Computed values

Na2TiTeO6 in R3, -2.4% biaxial strain in the (0001) plane, other dimensions held by r2SCAN meta-GGA → theoretical direct band gap 3.527 eV
In3Ga4P6As in R3m, -3% biaxial strain in the (0001) plane by DSH → theoretical direct band gap 1.724 eV
YAgSe2 in C2/m, +1% biaxial strain in the (010) plane, other dimensions held by HSE06 hybrid DFT → theoretical direct band gap 2.674 eV
Mo2SSeTe2 in R3m, -2.4% biaxial strain in the (0001) plane by HSE06 hybrid DFT → theoretical direct band gap 1.605 eV
Ba2CaWO6 in C2/m, +1% uniaxial strain along [001] by DD-r2SCANH → theoretical direct band gap 5.294 eV; vs lab value: unstrained Ba2CaWO6 (I4/m): optical gap 3.6 eV (at room temperature, from the onset of optical absorption)
Al2NP in R3m, at 5 GPa by HSE06 hybrid DFT → theoretical direct band gap 0.330 eV
Mg3SSe2 in Immm, +2% biaxial strain in the (001) plane, other dimensions held by DD-RSH-CAM → theoretical direct band gap 3.188 eV
CsBiS2 in R3m, on the lattice of TlBiS2 by GW (G₀W₀@HSE06) → theoretical direct band gap 2.326 eV; vs lab value: unstrained CsBiS2 (β, CsSbS2 type, P21/c): band gap 1.43 eV
In2STe2 in I4_1md by r2SCAN meta-GGA → theoretical direct band gap 1.497 eV
LaH2Br in R-3m, at 4.5 GPa by HISS → theoretical direct band gap 4.045 eV
Ag2AlBS4 in I-4, +1.5% biaxial strain in the (001) plane by optB88-vdW → theoretical direct band gap 2.176 eV
Li2ZnSiS4 in Pmn2_1 by r2SCAN meta-GGA → theoretical direct band gap 3.407 eV
CaMg3H4As4 in P2 by vdW-DF-cx → theoretical direct band gap 0.857 eV
LiBeSb in F-43m by LDA (VWN) → theoretical direct band gap 1.954 eV
SrTiP2O8 in C2/m by HISS → theoretical direct band gap 5.178 eV
CdZn2PBr3 in Pm by r2SCAN meta-GGA → theoretical direct band gap 2.082 eV
HfRu2Si in Fm-3m by r2SCAN meta-GGA → theoretical direct band gap 0.430 eV
cadmium thioaluminate in R-3m, on the lattice of MgAl2S4 by r2SCAN+rVV10 → theoretical direct band gap 2.122 eV; vs lab value: unstrained CdAl2S4 (I-4): band gap 3.94 eV (single crystal, 85 K, transmittance and reflectance)
ordered Sc0.5In0.5N in P2/m by DFT (PBEsol) → theoretical direct band gap 1.577 eV
CdZnSi2As4 in I-4, +1% biaxial strain in the (100) plane by DFT (PBEsol) → theoretical direct band gap 0.781 eV
indium(III) oxide in R3m by DD-r2SCANH → theoretical direct band gap 3.233 eV; vs lab value: In2O3 (Ia-3): optical gap 3.7 eV (roughly, the onset of strong absorption, above a weak onset, at an unstated temperature)
Si4C3Ge in I-42m, +1% uniaxial strain along [110], other dimensions held by MN12-SX → theoretical direct band gap 0.979 eV
RbScTe2 in R-3m, +1% uniaxial strain along [1-100] by DD-RSH-CAM+SOC → theoretical direct band gap 2.385 eV
CsAuZnSe2 in Cmme, +3.38% shear strain between [001] and [100] by r2SCAN meta-GGA → theoretical direct band gap 2.308 eV